Simulation summary

SrLaCu2Ge12 in I4/mmm, -0.5% biaxial strain in the (100) plane by PET-OMat-S (machine-learned potential) -> energy relative to the unstrained structure 0.129 meV/atom, mean in-plane normal stress in the tension-positive convention -0.170 GPa
monoclinic C$_{4}$H$_{3}$OsO$_{4}$P in Cc, in the unit cell of C$_{4}$H$_{3}$FeO$_{4}$P by rVV10 -> calculated minimum direct band gap 2.837 eV
trigonal AlAsBN in P3m1, in the unit cell of AlBNP by HSE -> average DOS within approximately ±0.4 eV of the Fermi level 0.141 states/eV per atom
tetragonal Pd$_{2}$Si$_{2}$Sr in P4/nmm, sheared by +1.12% between the [001] and [110] axes by PET-OMat-S (machine-learned potential) -> energy relative to the unstrained structure 0.326 meV/atom, shear stress σ$_{s}$ 0.500 GPa
monoclinic Cu$_{2}$Sc$_{3}$Si$_{4}$ in C2/m by MVS -> average DOS within approximately ±0.2 eV of the Fermi level 0.272 states/eV per atom
trigonal Hf$_{2}$S$_{5}$TaTe in P3m1, biaxially strained by -0.8% in the (0001) plane by rVV10 -> average DOS within approximately ±0.2 eV of the Fermi level 0.382 states/eV per atom, energy relative to the unstrained structure 1.385 meV/atom, mean in-plane normal stress in the tension-positive convention -1.234 GPa
tetragonal Ag$_{5}$Lu$_{4}$Zr in P4/mmm by GGA-PBEsol -> lowest zone-center optical phonon frequency (negative if imaginary) 37.46 cm⁻¹
tetragonal CoNi in P4/nmm by PET-OMat-S (machine-learned potential) -> cell volume per atom 10.8 Å³ per atom
stannite CdCu$_{2}$Se$_{4}$Sn in I$\bar{4}$2m, under uniaxial strain of -1% in the [100] direction by BEEF-vdW -> energy relative to the unstrained structure 0.253 meV/atom, uniaxial stress (tension positive) -0.299 GPa
rhombohedral Cd$_{7}$S$_{5}$SeTe in R3m by r²SCAN -> heat of formation -0.63 eV/atom
monoclinic C$_{3}$H$_{5}$ClN$_{2}$Se in P2$_{1}$/c by r²SCAN+rVV10 (remark: doubtful) -> harmonic average of the effective mass of holes over crystal directions 3.393 m_0
tetragonal AlCuHg$_{2}$Se$_{4}$ in I$\bar{4}$2m by GGA-PBEsol -> heat of formation -0.39 eV/atom
Sr3NiO4 in R-3c by HSE -> calculated bandgap 3.50 eV
ZrPtO4 in I41md by r²SCAN -> heat of formation -2.13 eV/atom
Ca2MnO3 in Immm by LDA -> net spin moment 0.00 μ_B/atom
monoclinic Ag$_{3}$P$_{11}$ in Cm, biaxially strained by -1.5% in the (001) plane by PET-OMat-S (machine-learned potential) -> cell volume per atom 20.5 Å³ per atom; vs lab value: unstrained Ag3P11 (Cm): volume = 20.31 Å³/atom (diffraction)
tetragonal AuCoSn in I4/mmm by vdW-DF3-opt1 -> average DOS within approximately ±0.2 eV of the Fermi level 0.825 states/eV per atom
Rh3Mg2In in P4/mmm, on the lattice of Rh3Zn2In by SevenNet-0 (machine-learned potential) -> isotropic shear modulus μ (Hill approximation) 50.54 GPa, VRH-averaged elastic modulus E 139.5 GPa, elastic constant C$_{11}$ 230.9 GPa, elastic constant C$_{12}$ 174.6 GPa, elastic constant C$_{13}$ 177.1 GPa, elastic constant C$_{33}$ 226.7 GPa
tetragonal Ce$_{2}$LaOSn in P4/mmm by r²SCAN (remark: doubtful) -> K$_{0}$ 69 GPa
cubic Ir$_{2}$Ta in Fd$\bar{3}$m by LDA (VWN) -> calculated bandgap 0.00 eV
tetragonal Hf$_{2}$P$_{2}$PdRu in P$\bar{4}$m2 by r²SCAN -> a-axis length 4.186 Å, c-axis length 6.021 Å, ρ$_{calc}$ 9.862 g/cm³, average nearest-neighbour interatomic distance 2.552 Å
rhombohedral B$_{4}$GaN$_{3}$P$_{2}$ in R3m by HSE -> calculated minimum direct band gap 1.714 eV, median optical transition energy 8.548 eV
Mn6S4SeTe in Cm, +0.5% uniaxial strain along [001] by GGA-PBEsol (remark: not the ground state) -> average DOS within approximately ±0.4 eV of the Fermi level 0.628 states/eV per atom, spin polarisation of the electronic states near the Fermi level -21.61 %, largest single-site spin moment (m$_{max}$) 4.186 Bohr magnetons, energy relative to the unstrained structure 0.051 meV/atom, uniaxial stress (tension positive) 0.192 GPa
Pb2Zn3S5 in R3m, at 1.5 GPa by optB88-vdW -> calculated minimum direct band gap 1.025 eV
cubic Ga$_{6}$O$_{12}$SSr$_{4}$ in I$\bar{4}$3m, biaxially strained by +2.25% in the (001) plane by GGA-PBEsol -> energy relative to the unstrained structure 3.851 meV/atom, mean in-plane normal stress in the tension-positive convention 1.558 GPa
hexagonal S$_{2}$Ti in P6$_{3}$/mmc by rSCAN (remark: doubtful: it includes the strain energy of another functional's geometry) -> heat of formation -1.36 eV/atom; vs lab value: S2Ti (P-3m1): formation enthalpy = -400.8 kJ/mol (298.15 K)
C$_{12}$Mg, 2D sheet by LDA -> average DOS within approximately ±0.2 eV of the Fermi level 0.140 states/eV per atom
cubic FeTe in Fm$\bar{3}$m by PBEsol+SOC (remark: not the ground state) -> calculated bandgap 0.00 eV
orthorhombic GeMg$_{2}$O$_{4}$Pb in Pmm2 by LDA (remark: doubtful: it includes the strain energy of another functional's geometry) -> heat of formation -1.95 eV/atom
triclinic C$_{4}$H$_{4}$GaI$_{3}$N$_{2}$ in P$\bar{1}$, biaxially strained by +0.8% in the (001) plane by rVV10 -> calculated minimum direct band gap 2.130 eV
BaAg2SiS3Se in Cmm2 by WC -> cell volume per atom 22.9 Å³ per atom
orthorhombic O$_{4}$Rb$_{2}$U in Cmmm by GGA-PBEsol -> harmonic average of the effective mass of holes over crystal directions 3.116 m_0, isotropic shear modulus μ (Hill approximation) 21.80 GPa, VRH-averaged elastic modulus E 54.92 GPa, VRH Poisson's ratio 0.260, v$_{L}$ (polycrystal) 3.736 km s⁻¹